Calculated properties

Hg2Zn2SSe2Te [Pmm2, No. 25] | PBEsol | polycrystalline transverse sound velocity: 1.706 km s⁻¹ | Debye temperature from elastic wave velocities: 192.9 K
Ca2Pt2Ga [C2/m] | r2SCAN+SOC | electronic density of states near the Fermi level (within about 0.4 eV): 0.398 states/eV per atom
caesium hexachloroniobate(V) [R-3, No. 148], at 2 gigapascals | r2SCAN-L | cell volume per atom: 25.9 A^3/atom
gallium orthotantalate [C2/m, No. 12] | r2SCAN+D3(BJ) (remark: doubtful) | directionally averaged hole effective mass (harmonic mean): 2.638 m₀
LiNiRhTa [I-4m2, No. 119] | r²SCAN (remark: without LO-TO splitting) | highest-frequency Γ mode without LO–TO splitting: 487 cm⁻¹
PbLu2I2 [R-3m, No. 166], -0.75% (0001) biaxial strain | r2SCAN+D3(BJ) | strain energy per atom: 1.000 meV atom⁻¹ | average of the two in-plane principal stresses (tension taken as positive): -0.602 GPa
In4CdP4Se [R3m, No. 160], same cell size and shape as CdGa4P4Se | PBEsol (remark: doubtful) | direction-averaged optical dielectric constant: 9.480 | direction-averaged n(0): 3.079
ZnMn3S2Te2 [Pm, No. 6] | PBEsol+DMFT | calculated Eg: 1.81 eV
AlGa3NAs3 [Pmm2, No. 25] | PBEsol | cell volume per atom: 19.4 A^3/atom
Ta3MoRu4Au4 [Imm2] | MACE-MPA-0 (machine-learned potential) | bulk modulus B: 194 GPa
Cd2HgSSe2 [P3m1, No. 156] | PET-MAD-S 1.6 (machine-learned potential) | C44: 12.49 GPa | Hill-averaged Poisson ratio: 0.373 | longitudinal wave speed cL in a polycrystal: 3.389 km s⁻¹ | polycrystalline transverse sound velocity: 1.525 km s⁻¹ | Debye temperature from elastic wave velocities: 168.8 K
GaY2Ge [Amm2, No. 38] | PBEsol | cell volume per atom: 22.5 A^3/atom
indium monobismuthide [P4_2/mnm, No. 136], same cell size and shape as InSb | r²SCAN | calculated Eg: 0.00 eV
orthorhombic calcium dihydride | SCAN+rVV10 | ΔEf: -0.70 eV atom⁻¹; vs lab value: formation enthalpy -181 kJ/mol
ZnHfN2 [I-42d], +2.4% biaxial strain in the (001) plane, other dimensions held | r²SCAN | mean nearest-neighbour distance: 2.081 Å | shortest Hf nearest-neighbour distance: 2.069 Å | maximum first-shell bond length around hafnium: 2.069 Å
Al3InP2Sb2 [Amm2, No. 38] | HSE06 | mass per unit volume: 4.022 g/cc | mean nearest-neighbour distance: 2.501 Å | a: 4.162 Å | lattice parameter b: 8.389 Å | unit-cell parameter c: 11.85 Å | average nearest-neighbor distance around Sb (CN = 4): 2.659 Å